NaBa4B10O18ClF2 (space group P21/c); an estimate of Ce³⁺'s light (r²SCAN+U ΔSCF and a learned potential's force constants); predicted Stokes shift ΔS of the Ce³⁺ activator: 0.23 eV; est. emission FWHM per band (Ce³⁺ doublet, 300 K): 194 meV
Pb4Sb3 (space group R-3m), (10-17) surface; r²SCAN+rVV10; surface formation energy: 0.48 J/m²
CuSbAs2 (space group I-42d), (001) surface; r²SCAN+rVV10; work function: 4.55 eV
CuCdAlTe3 (space group Cm), (11-2) surface; r²SCAN+rVV10; surface formation energy: 0.51 J/m²